PBEsol gives PbSrF₄ (R-3m, #166) a ΔHf of -3.16 eV/atom.
PBEsol gives AuPt₅ (P4/mmm, #123) ((001)-plane biaxial strain: -2.4%) an average volume per atom of 15.1 Å³ per atom.
r²SCAN gives Pt₃S₂O₂Te₂ (Cm, #8) a ΔHf of -0.32 eV/atom.
r²SCAN gives VMn₂CrTa₂ (C2/m, #12) (remark: doubtful) a ⟨d⟩ from the V site to its 12 NNs of 2.669 Å.
HSE06 predicts that Pd₄Sr₄Sb₃As (Imm2, #44) has an average volume per atom of 26.6 Å³ per atom.
HSE06 predicts that vacancy-ordered double perovskite Cs₂TeBr₆ has an average volume per atom of 39.2 Å³ per atom. When it is measured, the volume is 35.85 Å³/atom (diffraction).
PBEsol predicts that SnHg₂SiAs₄ (I-4, #82) ((001)-plane biaxial strain: +2%) has a minimum optical phonon frequency ω_min at the Γ point (imaginary modes negative) of 23.26 cm^-1.
HSE06 predicts that YGaO2Te (P4mm) has a ΔHf of -2.20 eV/atom.
HSE06 predicts that InGa5Sb3As3 (P3m1) (remark: doubtful: it includes the strain energy of another functional's geometry) has a ΔHf of -0.30 eV/atom.
HSE06 predicts that PdAg₂S₂ (Cmc2₁, #36) (in the unit cell of Na₂PdS₂) has a calculated minimum vertical band gap of 1.523 eV.
PBEsol predicts that antiperovskite InTi₃N (+4.5% axial strain in the [001] direction) (remark: without LO-TO splitting) has a highest-frequency Γ mode without LO–TO splitting of 634 cm^-1.
WC gives Ga₂InP₂As (I-4m2, #119) a calculated minimum vertical band gap of 0.618 eV.